Computed values

Formula; Symmetry; Case; Theory; Remark; Result; expt.
Al (aluminum); -; (001) surface plane, slab thickness = 8.0 Å; MEAM (force field); -; surface energy σ 0.85 J/m²; Al (fcc, Fm-3m): mean surface energy 1.1 J/m²
ordered Sn0.5Ge0.5BiSbTe4; -; 2D slab; PET-MAD-S 1.6 (machine-learned potential); -; formation energy -0.18 eV/atom; -
Nb4Co4Sn3Pb; P-43m, No. 215; neutral Co vacancy (V_Co), 24-atom simulation cell; PBE+rVV10L; -; "calculated maximum bandgap in the neighbourhood of the Fermi energy 0.623 eV; calculated E_gap (HOMO-LUMO) 0.000 eV"; -
Li2AgSb; Cmcm, No. 63; substitutional Ge on the Sb site (Ge_Sb), substitution level 1/8; WC; doubtful: it includes the strain energy of another functional's geometry; ΔE_sub 1.02 eV; -
Hf3TiC4; C2/m; neutral Hf-on-Ti antisite, 32-atom cell; DFT (PBEsol); -; "average displacement of first-nearest-neighbor atoms away from the defect site 0.042 angstrom; largest displacement of a host atom 0.044 angstrom"; -
ordered InTe0.5S0.5; Pmn21, No. 31; (110) surface plane, slab thickness = 7.8 Å; revTPSS; doubtful: it includes the strain energy of another functional's geometry; surface energy σ 0.16 J/m²; -
ordered Hf0.75Zr0.25S2; P-3m1, No. 164; neutral interstitial H (H_i), 36-atom simulation cell; rVV10; -; calculated E_gap (HOMO-LUMO) 0.000 eV; -
ordered SnSi1.5Ge0.5C2; P1, No. 1; -; HSE06 hybrid DFT; doubtful: it includes the strain energy of another functional's geometry; E_mix (ref. Si5C4Ge and Sn5C4Ge, both I-4) 44.29 meV per atom; -
Ti2CdPb; Pmmm, No. 47; substitutional In on the Cd site (In_Cd), substitution level 1/8; LDA (VWN); -; density of electronic states g(E) within roughly 0.4 eV on either side of the Fermi level 0.940 states/eV per atom; -
ordered PtS0.8Se1.2; P1, No. 1; neutral Pt vacancy (V_Pt) (site 1 of 5), 30-atom simulation cell; PBE+D3(BJ); doubtful; density of electronic states g(E) within roughly 0.4 eV on either side of the Fermi level 0.288 states/eV per atom; -
AlBAsSb; R3m, No. 160; (11-20) surface plane, slab thickness = 3.9 Å; DFT (PBE); -; ionization potential 5.28 eV; -
Ga3Al3NP5; Cm, No. 8; neutral Al-on-Ga antisite defect (Al_Ga) (next to 2 N and 2 P), 36-atom simulation cell; DFT (PBE); -; "calculated E_gap (HOMO-LUMO) 0.192 eV; calculated maximum bandgap in the neighbourhood of the Fermi energy 0.340 eV"; -
ordered PtS0.5SeTe0.5; Pm, No. 6; substitutional P on the Se site (P_Se) (site 1 of 2), substitution level 1/8; PET-OMAD-S (machine-learned potential); doubtful: it includes the strain energy of another functional's geometry; ΔE_sub 0.35 eV; -
B4N3P; R-3m, No. 166; 2D slab, 2-layer; PET-OMAD-S+D3(BJ) (machine-learned potential); -; energy of cleavage 0.43 J/m²; -
PtFeCo5Ni; Immm, No. 71; -; PET-OMat-S (machine-learned potential); -; formation energy -0.03 eV/atom; -
Ba2InBi; Amm2; (010) surface, 10.6 Å film; PW91; -; density of electronic states g(E) within roughly 0.2 eV on either side of the Fermi level 1.013 states/eV per atom; -
MgZnO2; Cm; neutral Mg vacancy, under -2% of biaxial strain in the (10-10) plane, 32-atom cell; DFT (PBE); -; "M_tot per cell 1.999 μ_B; maximum atom-resolved spin moment 0.246 μ_B"; -
HfTiN; Cmmm; (010) surface, 7.5 Å film; DFT (PBEsol); -; "mean nearest-neighbour distance 2.107 angstrom; separation of the film's two opposite outermost atomic planes 6.513 angstrom; shortest nearest-neighbor distance 2.072 angstrom"; -
GeBi2Te4; -; neutral Bi-on-Ge antisite in a sheet, under +3% of biaxial strain in its plane, 28-atom cell; DFT (PBE); doubtful: the moment doesn't fit the electron count, so bands are partly filled on this k-mesh; "M_tot per cell 0.506 μ_B; maximum atom-resolved spin moment 0.030 μ_B"; -
wurtzite MgSe; P63mc; (11-20) surface, 10.5 Å film; DFT (PBEsol); -; electron affinity (EA) 3.50 eV; -
BiSbSTe2; R3m, No. 160; -; PET-OMAD-S+D3(BJ) (machine-learned potential); -; volume per atom 27.9 Å³/atom; -
Ge2SiN4; Pm; Sb substituting for Ge (site 2 of 4), 1 in 8; r2SCAN+rVV10; doubtful: it includes the strain energy of another functional's geometry; ΔE_sub 4.14 eV; -
Mg4Zn3O7; C2/m; -; DFT (PBE); -; wavenumber of the lowest-lying optical phonon at the Brillouin zone centre (negative if imaginary) 127.7 1/cm; -
HfSSe; P3m1, No. 156; 2D slab, layer count 1; DFT-LDA; -; energy of cleavage 0.31 J/m²; -
ThOSe (thorium oxyselenide); P4/nmm, No. 129; (100) surface plane, slab thickness = 10.0 Å; HSE06 hybrid DFT; -; calculated VBM–CBM gap 2.32 eV; bulk ThOSe (P4/nmm): band gap 1.65 eV (single crystal, single-crystal optical absorption)
ordered Sc0.5In0.5N; R-3m, No. 166; (11-20) surface plane, slab thickness = 11.5 Å; DFT (PBE); -; surface energy σ 1.94 J/m²; -
YScGa2O6; R3, No. 146; -; DFT (PBE); doubtful: it includes the strain energy of another functional's geometry; E_mix (ref. YGaO3 and ScGaO3, both R32) -10.63 meV per atom; -
ordered SnS0.125Se0.625Te0.25; Pm, No. 6; -; rev-vdW-DF2; -; CBM effective mass 0.21 m₀; -
In2AlP2Sb; I4mm, No. 107; -; DFT (PBE); -; formation energy -0.01 eV/atom; -
LiSi2N3; -; (110) thin film, about 9 Å thick, orientation given in the ordered crystal's axes, with sodium in place of the outermost lithium; WC; -; ionization potential 4.28 eV; -
rock-salt tantalum carbide; -; (110) surface plane, slab thickness = 9.5 Å; DFT (PBE); -; surface energy σ 3.19 J/m²; TaC (phase not stated): mean surface energy 1.29 J/m² (1373 K)
ordered In0.8Ga0.2Sb0.8As0.2; Imm2, No. 44; -; SevenNet-0 (machine-learned potential); -; "G_VRH 13.13 GPa; E_VRH 35.31 GPa; highest Γ-point phonon frequency of the simulation cell 187.4 1/cm; E_mix (ref. In4GaAs5 and In4GaSb5, both Imm2) 9.777 meV per atom; Hill-averaged Poisson ratio 0.344; Vickers hardness HV from an empirical formula 1.983 GPa"; -